DFT results

[PBE0] trigonal Na3CrCl6 (No. 163): net magnetization = 0.3 Bohr magnetons per atom
[optPBE-vdW] trigonal NbTi3Se6Te2 (No. 156): E_f = -0.9 eV/atom
[DFT-r2SCAN] rhombohedral In2Ga3P4Sb (No. 160): lattice parameter along the a axis = 4.081 angstrom, c-axis lattice parameter = 50.13 angstrom, density ρ = 4.716 g/cm³, average nearest-neighbor distance ⟨d_NN⟩ = 2.439 angstrom, shortest In–X distance (X in the first shell) = 2.523 angstrom, longest In–neighbour distance in the first coordination sphere = 2.561 angstrom
[DFT (LDA)] cubic cadmium monoxide (No. 225): average volume per atom = 13 Å3/atom [measured: volume 12.94 Å³/atom (diffraction)]
[HSE12s] orthorhombic Sc6IrCo5 (No. 65), +4.5% strain applied along the [001] axis: electronic density of states near the Fermi level (within about 0.4 eV) = 0.414 states/eV per atom, near-E_F spin polarization = -12.72 %
[DFT-PBEsol] Sn4SSe2Te (P4mm): frequency of the lowest Γ-point optical mode (negative values denote imaginary frequencies) = -68.74 cm-1
[DFT-r2SCAN] orthorhombic PbSiGe2 (No. 38), -0.8% strain applied along the [100] axis: lattice parameter along the a axis = 4.111 angstrom, cell length b = 8.414 angstrom, c-axis lattice parameter = 12.02 angstrom, density ρ = 6.081 g/cm³, average nearest-neighbor distance ⟨d_NN⟩ = 2.489 angstrom, shortest Si–X distance (X in the first shell) = 2.401 angstrom
[DFT-r2SCAN] orthorhombic Zn5CdSiO8 (No. 71): E_f = -1.8 eV/atom
[MS-B86bl] trigonal BaYCu2Pb2 (No. 164): E_f = -0.4 eV/atom
[MACE-MPA-0 (machine-learned potential)] Ba2AgAu4Sb3 (P-4m2): E_f = -0.6 eV/atom
[TPSS] tetragonal Pb2TiRuO6 (No. 123) (remark: doubtful: it includes the strain energy of another functional's geometry): E_f = -1.7 eV/atom
[MS1] Sc3Se2S (Immm) (remark: doubtful: it includes the strain energy of another functional's geometry): E_f = -1.7 eV/atom
[DFT-r2SCAN] rhombohedral Mn2CuC (No. 166), in the Mn2ZnC lattice: net magnetization = 1.4 Bohr magnetons per atom
[DFT (LDA)] tetragonal sulfurous anhydride (No. 136): electronic density of states near the Fermi level (within about 0.2 eV) = 0.100 states/eV per atom, total energy with respect to the Aea2 structure = 846.0 meV per atom
[DFT-r2SCAN] GaAlN2 (Cm), -0.75% biaxial strain in the (100) plane: electron band mass = 0.26 m_e
[DFT-PBEsol] tetragonal Ag2CuSiSe4 (No. 121): calculated E_gap = 0.0 eV